Compound & Space group & Case & Theory & Remark & Result & experiment \\
\hline
Cu$_2$ZnSnSe$_4$ (CZTSe) & I$\bar{4}$2m & - & r²SCAN & - & a 5.694 angstrom; c-axis lattice parameter 11.40 angstrom & a = 5.688, c = 11.338 Å (diffraction) \\
Rb3FeO3 & C2/m & Cd substituting for Fe, 1 in 4 & HSE06 & - & a 7.487 angstrom; b-axis lattice constant 11.64 angstrom; c-axis lattice parameter 6.892 angstrom; average bond length at the dopant site (4 nearest neighbors) 2.215 angstrom; volume change per atom 2.583 % & - \\
PtPd$_8$Zn$_2$ & C2/m & - & r²SCAN & - & a 14.02 angstrom; b-axis lattice constant 3.917 angstrom; c-axis lattice parameter 6.105 angstrom; calculated density 12.08 g/cm3; mean nearest-neighbor separation 2.712 angstrom; conventional-cell β 105.2 degrees & - \\
Mg$_3$Cd$_3$STe$_5$ & P3m1 & $\mathrm{Hg_{Cd}}$ center (next to 3 S and 1 Te), 1 in 12 & r²SCAN & - & a 4.527 angstrom; c-axis lattice parameter 22.17 angstrom; average bond length at the dopant site (4 nearest neighbors) 2.752 angstrom; volume change per atom 0.126 % & - \\
TaRh & P4/nmm & - & r²SCAN & - & a 3.260 angstrom; c-axis lattice parameter 6.031 angstrom; calculated density 14.71 g/cm3; mean nearest-neighbor separation 2.615 angstrom; minimum nearest-neighbour distance 2.615 angstrom & - \\
AuAg$_5$Zn$_6$ & Cmmm & $\mathrm{Ga_{Zn}}$ center (next to 6 Ag and 2 Au), 1 in 18 & r²SCAN & doubtful: the k-mesh, or the interpolation on it, may be too coarse & a 4.351 angstrom; b-axis lattice constant 13.07 angstrom; c-axis lattice parameter 6.578 angstrom & - \\
HfGeSi$_2$O$_8$ & Immm & - & HSE06 & - & a 5.749 angstrom; b-axis lattice constant 6.144 angstrom; c-axis lattice parameter 6.352 angstrom & - \\
Ti$_4$Co$_7$Ge$_6$ & Im$\bar{3}$m & $\mathrm{Mo_{Ti}}$ center, 1 in 8 & r²SCAN & doubtful: the cells may be in different spin or electronic states, so their differences needn't come from the stated change & a 7.641 angstrom; average bond length at the dopant site (12 nearest neighbors) 2.721 angstrom; volume change per atom 2.002 % & - \\
Ti$_5$Ge$_3$ & P6$_3$/mcm & $\mathrm{Rh_{Ti}}$ center (15-fold site), 1 in 20 & r²SCAN & - & a 7.545 angstrom; c-axis lattice parameter 5.193 angstrom; average bond length at the dopant site (15 nearest neighbors) 3.019 angstrom; volume change per atom -0.638 % & - \\
Ti$_3$Al (trititanium aluminide) & P6$_3$/mmc & - & PBEsol & - & a 5.689 angstrom; c-axis lattice parameter 4.605 angstrom & a = 5.77, c = 4.62 Å (DO19) \\
SrCa$_2$Ga & P4/mmm & - & r²SCAN & - & a 3.789 angstrom; c-axis lattice parameter 10.02 angstrom; calculated density 2.742 g/cm3; mean nearest-neighbor separation 3.349 angstrom; minimum nearest-neighbour distance 3.202 angstrom & - \\
Hf2SnSSe5 & P3m1 & Al substituting for Sn, 1 in 4 & r2SCAN+D3(BJ) & - & a 3.725 angstrom; c-axis lattice parameter 18.58 angstrom; average bond length at the dopant site (6 nearest neighbors) 2.584 angstrom; volume change per atom -1.445 % & - \\
Au$_2$GeBi$_2$ & P$\bar{1}$ & - & PBEsol & - & a 4.230 angstrom; b-axis lattice constant 6.310 angstrom; c-axis lattice parameter 9.252 angstrom; calculated density 12.81 g/cm3; mean nearest-neighbor separation 2.746 angstrom; minimum nearest-neighbour distance 2.584 angstrom & - \\
trirutile zinc tantalate & - & $\mathrm{Nb_{Zn}}$ center, 1 in 4 & r²SCAN & - & a 4.768 angstrom; c-axis lattice parameter 9.200 angstrom; average bond length at the dopant site (6 nearest neighbors) 2.122 angstrom; volume change per atom 1.352 % & - \\
Hg$_2$OCl & P$\bar{1}$ & $\mathrm{Cd_{Hg}}$ center (2-fold site), 1 in 16 & r²SCAN & - & a 5.956 angstrom; b-axis lattice constant 6.773 angstrom; c-axis lattice parameter 9.557 angstrom; average bond length at the dopant site (2 nearest neighbors) 2.105 angstrom; volume change per atom -0.296 % & - \\
BaMg2P2 & I4/mmm & - & r²SCAN & - & a 4.238 angstrom; c-axis lattice parameter 13.44 angstrom & - \\
ordered Zr$_3$NiSi$_{2.75}$Ge$_{0.25}$ & P1 & - & r²SCAN & - & a 5.299 angstrom; b-axis lattice constant 7.603 angstrom; c-axis lattice parameter 12.34 angstrom & - \\
BaMg$_2$Ge$_2$ & - & (100)-oriented film, about 9 Å thick & PBEsol & - & a 4.630 angstrom; b-axis lattice constant 11.35 angstrom; mean nearest-neighbor separation 2.791 angstrom; vertical height h between the lowest and highest atoms 7.000 angstrom & - \\
TaNb$_8$ & Immm & - & PBEsol & - & a 3.270 angstrom; b-axis lattice constant 9.801 angstrom; c-axis lattice parameter 9.817 angstrom; calculated density 9.754 g/cm3; mean nearest-neighbor separation 2.826 angstrom; average nearest-neighbor distance around Ta (CN = 8) 2.838 angstrom & - \\
ordered Hf$_{1.5}$Zr$_{0.5}$CN & R3m & $\mathrm{O_{C}}$ center (next to 3 Hf and 3 Zr), 1 in 8 & r²SCAN & - & a 3.250 angstrom; c-axis lattice parameter 31.84 angstrom; average bond length at the dopant site (6 nearest neighbors) 2.347 angstrom; volume change per atom -0.471 % & - \\
benitoite-type BaSi$_4$O$_9$ & - & $\mathrm{H_{O}}$ center (3-fold site), 1 in 18 & r²SCAN & - & a 6.578 angstrom; c-axis lattice parameter 9.322 angstrom; average bond length at the dopant site (2 nearest neighbors) 1.987 angstrom; volume change per atom 2.534 % & - \\
YSc$_4$In$_2$N$_7$ & C2/m & $\mathrm{Hf_{Sc}}$ center (site 2 of 2), 1 in 8 & r²SCAN & - & a 10.69 angstrom; b-axis lattice constant 3.264 angstrom; c-axis lattice parameter 9.860 angstrom; average bond length at the dopant site (6 nearest neighbors) 2.240 angstrom; volume change per atom 0.070 % & - \\
TiS & P-6m2 & Sn substituting for Ti, 1 in 18 & r²SCAN & - & a 3.286 angstrom; c-axis lattice parameter 3.253 angstrom; average bond length at the dopant site (6 nearest neighbors) 2.649 angstrom; volume change per atom 2.552 % & - \\
TlTaF$_6$ & Fm$\bar{3}$m & vanadium incorporated on the tantalum sublattice, 1 in 4 & PBEsol & - & a 9.348 angstrom; average bond length at the dopant site (6 nearest neighbors) 1.786 angstrom; volume change per atom -1.819 % & - \\